Compound & Space group & System & Theory & Remark & Result & measured \\
\hline
PtNi3Si4 & Pm & +1.5% biaxial strain in the (001) plane, other dimensions held & GFN1-xTB (tight binding) & doubtful: it relaxed to a cell whose proportions differ from the given one's by over 8% & energy relative to the unstrained cell 4.072 meV/atom; mean in-plane stress, positive in tension 2.640 GPa & - \\
4H-SiC & P63mc & -1.5% biaxial strain in the (0001) plane & HSE06@PBE & - & calculated smallest direct gap 4.366 eV & unstrained SiC (3C, F-43m): smallest direct gap = 5.8 eV (X5v-X1c critical point transition, assigned with band calculation, reflectivity) \\
WSTe & P-3m1 & - & SevenNet-0+D3(BJ) (machine-learned potential) & - & volume 20.3 Å³/atom & - \\
Zr2HfSr3O9 & Cmmm & - & SevenNet-0 (machine-learned potential) & without LO-TO splitting & highest zone-center phonon 796 cm-1 & - \\
ZnCdMgO3 & P3m1 & - & PET-OMat-S (machine-learned potential) & - & volume 11.1 Å³/atom & - \\
wurtzite GaP & - & - & PBEsol & - & density 4.164 g/cm³; mean distance to the nearest neighbour 2.351 Å; lattice constant a 3.832 Å; lattice constant c 6.315 Å; mean distance from the Ga site to its 4 nearest neighbours 2.354 Å & GaP (P63mc): a = 3.839, c = 6.34 Å (nanostructure, powder X-ray diffraction); GaP (cubic -43m, F-43m): density = 4130 kg/m³, or 4.13 g/cm³ \\
TaInB4 & Pmmm & - & PBE & - & bulk modulus 197 GPa & - \\
L12 ZnPt3 & Pm-3m & - & PBE+rVV10L & - & formation energy -0.32 eV/atom & - \\
chalcopyrite AlAgTe2 & - & -0.8% (001) biaxial strain & rev-vdW-DF2 & - & volume 31.1 Å³/atom & unstrained AlAgTe2 (I-42d): volume = 29.31 Å³/atom (diffraction) \\
ilmenite-type LiTaO3 & R-3 & +3.6% shear strain between [11-20] and [0001] & PBE & - & calculated band gap 4.50 eV & unstrained LiTaO3 (R3c): band gap = 4.7 eV \\
wurtzite CdSe & P63mc & - & rev-vdW-DF2 & - & lowest optical phonon at the zone centre (negative if imaginary) 38.86 cm⁻¹ & - \\
GeHf2O6 & C222 & - & TPSS & - & calculated band gap 4.83 eV & - \\
NiZnSn2 & P-3m1 & - & r2SCAN & - & calculated band gap 0.00 eV & - \\
GaS & - & 2D slab, +1.5% in-plane biaxial strain & PBE & - & electron effective mass 0.21 m_e & - \\
MoTiCN & Cm & - & LDA & - & formation energy -0.88 eV/atom & - \\
MoNbSe4 & P-6m2 & - & optB88-vdW & - & volume 22.1 Å³/atom & - \\